## BiVSe4 (Cm)
LDA results
remark: doubtful: it includes the strain energy of another functional's geometry
formation enthalpy: -0.27 eV per atom

## RuCuAl4 (P4/mmm), (110) in-plane biaxial strain of -1.5%
PBE results
mean atomic volume: 16.8 Å³/atom

## H2ZrTeO6 (R-3)
MACE-MPA-0 (machine-learned potential) results
mean atomic volume: 9.6 Å³/atom

## Zn2CrMnF10 (P2_1/c)
PBE+U results
largest on-site spin moment: 3.850 Bohr magnetons

## CdSnPBi (R3m)
HSE06 results
calculated energy gap: 0.25 eV

## Y2PCl3 (P4/mmm), (100) in-plane biaxial strain of +0.75%
PBEsol results
strain energy: 1.367 meV/atom
average in-plane stress (σxx + σyy)/2 (tensile > 0): 1.210 GPa

## ordered HgCl0.5I0.5 (I4mm)
PBEsol+D3 results
hole effective mass (harmonic mean over directions): 0.772 m_0

## AlB3N2Sb2 (Pmm2)
r2SCAN results
electronic DOS in a window of about ±0.2 eV centered on the Fermi energy: 0.093 states/eV per atom

## rock-salt indium mononitride (Fm-3m)
PBEsol results
mass per unit volume: 8.562 g/cm^3
avg. NN distance rNN: 2.320 Å
a: 4.641 Å
average nearest-neighbor distance at the 6-coordinate N site: 2.320 Å
measured: InN (wurtzite, P63mc): density = 6810 kg/m³ (300 K)

## CsLiTa2O6 (Fm-3m)
r2SCAN results
remark: doubtful
hole effective mass (harmonic mean over directions): 1.547 m_0

## Mg4I5Br3, sheet, +3% biaxial strain in its plane
HSE06@PBE results
calculated energy gap: 4.73 eV

## Ni2Cu5 (C2/m), -2% biaxial strain in the (001) plane
PBE results
a: 7.848 Å
b lattice parameter: 3.537 Å
c-axis lattice parameter: 5.838 Å
mass per unit volume: 9.025 g/cm^3
avg. NN distance rNN: 2.491 Å
shortest Ni nearest-neighbour distance: 2.487 Å

## Pb3ZrTi2O9 (Pmm2), (001) in-plane biaxial strain of +0.8%
PBE results
strain energy: 0.577 meV/atom
average in-plane stress (σxx + σyy)/2 (tensile > 0): 0.726 GPa

## PbTe (P63/mmc)
CHGNet 0.3.0 (machine-learned potential) results
remark: without LO-TO splitting
maximum zone-center phonon frequency (no LO-TO splitting): 87 cm⁻¹
measured: PbTe (rock salt, Fm-3m): highest zone-centre phonon = 18 cm⁻¹ (5 K, optical spectroscopy)

## L11 NiCu (R-3m)
PW91 results
mean Fermi speed: 3.521 10⁵ m/s
largest on-site spin moment: 0.000 Bohr magnetons

## InGaAl2O6 (P-3m1)
PBEsol results
formation enthalpy: -2.42 eV per atom

## BiI (P63/mmc)
r2SCAN+D3(BJ) results
remark: doubtful
electronic DOS in a window of about ±0.2 eV centered on the Fermi energy: 1.030 states/eV per atom

## Nb2RuCo (P4/mmm)
PBEsol results
remark: not the ground state
mean atomic volume: 14.8 Å³/atom

## K2NiF4-type distrontium stannate (I4/mmm), (110) in-plane biaxial strain of -1.6%
r2SCAN results
remark: doubtful
hole effective mass (harmonic mean over directions): 1.402 m_0

## alpha-quartz SiO2 (P3221), -1.2% biaxial strain in the (0001) plane
PBE results
strain energy: 1.346 meV/atom
average in-plane stress (σxx + σyy)/2 (tensile > 0): -0.950 GPa

## ScBN2 (P3m1)
optB88-vdW results
average electron effective mass: 1.02 m_0

## CdSnO3 (C2/m), -1% biaxial strain in the (001) plane
WC results
calculated energy gap: 0.62 eV
measured: unstrained CdSnO3 (Pnma): band gap = 3.0 eV (powder)

## SrNd3Ni2O8 (Amm2)
PBE+U results
formation enthalpy: -2.83 eV per atom

## Rb2SnBrClI4 (I4mm), constrained to the Cs2SnBrClI4 lattice
PBE results
remark: doubtful
hole effective mass (harmonic mean over directions): 0.963 m_0